C30H30CoF6N6O2 (P-1): calculated and measured properties

Volume. Calculations give 9.53 Å³/atom with r2SCAN+rVV10. Measurements give 10.44 Å³/atom (293 K, diffraction).